First-principles data

At the HSE06 level, BaSrAg (I4mm) shows an electronic DOS in a window of about ±0.2 eV centered on the Fermi energy of 0.927 states/eV per atom, a shear modulus (VRH average) of 8.92 GPa, a VRH-averaged elastic modulus E of 22.55 GPa, a c$_{11}$ of 30.78 GPa, a c$_{12}$ of 9.50 GPa and a c$_{13}$ of 8.56 GPa.

At the rVV10 level, S (No. 154) (remark: doubtful: it relaxed to a cell whose proportions differ from the given one's by over 8%; without LO-TO splitting) shows a highest phonon wavenumber at q = 0 (without LO–TO splitting) of 472 cm^-1. Measurements on S (Fddd) find a highest zone-centre phonon of 476.8 cm⁻¹ (vibrational spectroscopy below 20 K).

At the PET-OMat-S (machine-learned potential) level, HfNi$_{3}$ (No. 221) shows a shear modulus (VRH average) of 82.07 GPa, a VRH-averaged elastic modulus E of 213.2 GPa, a c$_{11}$ of 261.7 GPa, a c$_{12}$ of 134.3 GPa, a c$_{44}$ of 97.24 GPa and a Poisson's ratio (Voigt–Reuss–Hill average) of 0.299.

According to r²SCAN, K$_{5}$AgO$_{2}$Po (No. 123) has a harmonic mean of the directional hole effective masses of 1.626 m₀.

At the HSE06 level, Fr4BiAsSb4 (Fmm2) shows a computed direct band gap of 0.750 eV and a harmonic mean of the directional hole effective masses of 0.475 m₀.

According to PET-MAD-S 1.6 (machine-learned potential), ordered Mg$_{0.2}$Cd$_{0.4}$Zn$_{0.4}$O (No. 160) has a c$_{44}$ of 21.53 GPa, a Poisson's ratio (Voigt–Reuss–Hill average) of 0.388, an aggregate compressional wave velocity V$_{P}$ of 5.299 km s⁻¹, a transverse sound velocity v$_{t}$ of the polycrystalline aggregate of 2.263 km s⁻¹ and a Debye temperature from elastic constants of 320.2 K.

According to HSE06, C49 TiSi$_{2}$ (+1% biaxial strain parallel to (100)) has an electronic DOS in a window of about ±0.2 eV centered on the Fermi energy of 0.193 states/eV per atom, an energy difference ΔE with respect to the unstrained lattice of 2.553 meV per atom and a ⟨σ$_{∥}$⟩ (tension positive) of 2.881 GPa.

According to MACE-MPA-0 (machine-learned potential), BiTaS$_{4}$ (No. 88) has a frequency of the lowest Γ-point optical mode (negative values denote imaginary frequencies) of -44.69 cm^-1.